Calculated properties

formula  space group  case  lab value  theory  remark  result
ordered Mg0.5Cd0.5Se  No. 160  uniaxial strain ∥ [0001]: -2.4%  -  B3LYP  -  computed min. direct gap 2.652 eV
LiInAs  P-3m1  on the lattice of LiInP  -  B1WC  -  computed min. direct gap 1.303 eV
ordered Mg0.25Cd0.25Zn0.5S  No. 160  -  -  DSH  -  computed min. direct gap 3.607 eV
InGaP2  Cm  -  InGaP2 (alloy, F-43m): band gap 1.9 eV (295 K)  GW (G₀W₀@r2SCAN)  -  computed min. direct gap 1.874 eV
ordered Mg0.5Zn0.5Se0.75Te0.25  No. 8  -  -  B1WC  -  computed min. direct gap 1.608 eV
CaRaSe2  No. 166  -  -  HISS  -  computed min. direct gap 3.663 eV
tin telluride (SnTe)  No. 62  under 1 GPa  SnTe (NaCl type, Fm-3m) at ambient pressure: band gap 0.18 eV (300 K)  r2SCAN+SOC  doubtful: the gap is so narrow that the bands may be crossed or inverted  computed min. direct gap 0.559 eV
HfN2Sr  No. 129  keeping the BaHfN2 lattice  -  r2SCAN  -  computed min. direct gap 1.997 eV
AlCsH6NaRb  No. 216  +1% biaxial strain parallel to (001), zero out-of-plane strain  -  HSE06  -  computed min. direct gap 3.535 eV
IrSnTe  P21/c  on the lattice of IrSnSe  -  BLYP  -  computed min. direct gap 0.701 eV
ordered Mg0.5Zn0.5S0.75Se0.25  No. 156  -  -  PBEsol+D3  -  computed min. direct gap 1.929 eV
stibnite (Sb2S3)  Pnma  -  smallest direct gap 1.72 eV (single crystal, optical absorption)  HSE06+D3(BJ)  -  computed min. direct gap 1.680 eV
InGaPAs  P3m1  -0.8% biaxial strain in the (10-10) plane  -  HSE06  -  computed min. direct gap 0.834 eV; energy difference ΔE with respect to the unstrained lattice 1.442 meV/atom; mean in-plane stress σ∥ (positive = tensile) -1.196 GPa
CsN2P  No. 227  -  -  N12-SX  -  computed min. direct gap 4.670 eV
LiNaS  No. 129  -  -  WC  -  computed min. direct gap 3.056 eV
2H-tin disulfide  No. 164  uniaxial strain ∥ [1-100]: -3%  unstrained SnS2 (CdI2 type (C6), P-3m1): smallest direct gap 2.88 eV (direct transition, optical absorption)  DD-PBE0  -  computed min. direct gap 2.701 eV
AsLiNaRb  No. 160  -  -  r2SCAN+rVV10  -  computed min. direct gap 0.225 eV
Bi2BrO4Sc  No. 123  -  -  PBE0-1/3+SOC  -  computed min. direct gap 3.927 eV
CsTe  Pbam  -  -  HSE06  -  computed min. direct gap 1.893 eV
KLaF4  P4/mmm  -  -  MS2  -  computed min. direct gap 7.152 eV
HfPt4Sb4Ti2  No. 121  -  -  BEEF-vdW  -  computed min. direct gap 1.088 eV
AsBr2Ca4P  No. 10  -  -  WC  -  computed min. direct gap 1.425 eV
Al3PSb2  I-4m2  at 6 GPa  -  r2SCAN  -  computed min. direct gap 1.132 eV
BaBr6Ge2  No. 12  keeping the PbGe2Br6 lattice  -  LDA  -  computed min. direct gap 2.457 eV